According to HSE06 hybrid DFT, MoTa2ZrB4 (No. 25) has an electronic DOS in a window of about ±0.2 eV centered on the Fermi energy of 0.189 states/eV per atom.
At the MACE-MPA-0+D3(BJ) (machine-learned potential) level, CsLiMgS2 (I-4m2) shows a formation energy per atom of -1.50 eV per atom.
According to GGA-PBEsol, Ba2Sb2O5 (No. 14) has a lowest optical phonon frequency at Γ (imaginary shown as negative) of 37.09 1/cm, an average ε∞ of 5.301 and a long-wavelength refractive index n∞ averaged over polarisation directions of 2.302.
According to r2SCAN-L, CoFeVGe (No. 216) has an electronic DOS in a window of about ±0.2 eV centered on the Fermi energy of 0.384 states/eV per atom, a mean Fermi velocity ⟨vF⟩ of 2.085 10⁵ m/s, a degree of spin polarisation around EF of 90.46 % and a highest spin moment of any atom of 1.085 μ_B.
According to r2SCAN meta-GGA, ZnY2BaSe5 (No. 140) has an atomic volume of 25.3 Å3/atom.
At the HSE06 hybrid DFT level, Y2S3 (No. 12) shows an atomic volume of 25.9 Å3/atom. When Y2S3 (P21/m) is measured, the volume is 23.57 Å³/atom (293 K, diffraction).
According to WC, Al2GaBP4 (No. 156) (ε_biax = +1.5% in the (0001) plane) has a theoretical band gap of 0.63 eV.
At the r2SCAN+rVV10 level, Al2PSb (No. 122) (remark: doubtful: it includes the strain energy of another functional's geometry) shows a formation energy per atom of -0.44 eV per atom.
At the r2SCAN meta-GGA level, MoTa4Ti (No. 12) shows a unit cell dimension a of 10.29 Å, a lattice parameter b of 3.227 Å, a c of 6.626 Å, a calculated density of 13.79 g/cm3, an average nearest-neighbor distance ⟨dNN⟩ of 2.773 Å and a conventional unit cell angle β of 108.3 °.
According to PET-OMat-S (machine-learned potential), half-Heusler RuZrTe has a lowest optical phonon frequency at Γ (imaginary shown as negative) of 173.5 1/cm.
At the rVV10 level, Ge3S5Se (No. 8) (ε_biax = +2% in the (001) plane) (remark: without LO-TO splitting) shows a highest optical phonon frequency at Γ of 348 1/cm.
According to r2SCAN+D3(BJ), Au2P2Se3S (Cm) has a formation energy per atom of -0.06 eV per atom.
At the vdW-DF3-opt1 level, In6Au2AgNi3 (No. 148) (ε_biax = +3% in the (0001) plane) shows an electronic DOS in a window of about ±0.4 eV centered on the Fermi energy of 0.474 states/eV per atom.
At the HSE06 hybrid DFT level, ScSbTi4O11 (No. 8) shows a mean nearest-neighbour (NN) distance of scandium for a coordination number of 6 of 2.228 Å and a mean nearest-neighbour (NN) distance of antimony for a coordination number of 6 of 2.364 Å.
At the mTASK level, InKRb2IBr3 (No. 6) shows a conduction-band effective mass of 1.03 m0.
According to r2SCAN+rVV10, Pt2SSe2Te (No. 156) has a formation energy per atom of -0.41 eV per atom.
According to PET-OMAD-S (machine-learned potential), VLuBa2O6 (No. 225) (remark: without LO-TO splitting) has a highest optical phonon frequency at Γ of 721 1/cm.
According to r2SCAN meta-GGA, BaO3 (No. 41) has a formation energy per atom of -1.52 eV per atom.
According to HSE12s, In4NPAs2 (No. 111) has a lowest optical phonon frequency at Γ (imaginary shown as negative) of 66.93 1/cm.
At the GGA-PBEsol level, Nb2Zr3HfN6 (No. 187) shows a bulk modulus of 289 GPa.
According to MACE-MPA-0 (machine-learned potential), LuCsO2 (No. 194) has a formation energy per atom of -2.81 eV per atom.
According to PET-OMat-S (machine-learned potential), LuCaNaH6 (No. 174) (at p = 2.5 GPa) has a lowest optical phonon frequency at Γ (imaginary shown as negative) of 51.22 1/cm.
At the r2SCAN+D3(BJ) level, BTe (P-3m1) shows an atomic volume of 21.1 Å3/atom.
At the r2SCAN meta-GGA level, CdMg3O4 (No. 156) shows a calculated density of 4.015 g/cm3, an average nearest-neighbor distance ⟨dNN⟩ of 1.988 Å, a unit cell dimension a of 3.304 Å, a c of 10.91 Å and an avg. NN distance at the Cd site (4 neighbors) of 2.171 Å.
According to PET-OMAD-S (machine-learned potential), BiBa3O (No. 221) (remark: without LO-TO splitting) has a highest optical phonon frequency at Γ of 195 1/cm.
At the PET-MAD-S 1.6+D3(BJ) (machine-learned potential) level, InCd2LiSe4 (No. 121) shows a C44 of 22.52 GPa, a largest normal-mode wavenumber at the simulation cell's Brillouin-zone center of 345.4 1/cm, a νH of 0.340, a longitudinal wave speed cL in a polycrystal of 3.480 km/s, a transverse elastic wave velocity in the polycrystal of 1.715 km/s and an elastic-constant Debye temperature TD of 191.2 K.
At the HSE06 hybrid DFT level, MgSnAs2 (Pna21) shows a theoretical band gap of 1.33 eV.
According to DFT-LDA, Al2In3N2As3 (No. 160) (remark: doubtful: it includes the strain energy of another functional's geometry) has a formation energy per atom of -0.22 eV per atom.
According to r2SCAN meta-GGA, Hf4CN (No. 65) has an electron-phonon coupling constant λ of 0.368 and an electron mean free path λ (300 K) of 6.294 nm.
According to r2SCAN+SOC, BeLi2Br4 (I-42m) has an atomic volume of 26.3 Å3/atom.
At the DD-r2SCANH level, CsCl2 (No. 12) shows a theoretical band gap of 5.08 eV.
According to SevenNet-l3i5 (machine-learned potential), Ga3AlIn3SbAs6 (No. 8) has an atomic volume of 27.0 Å3/atom.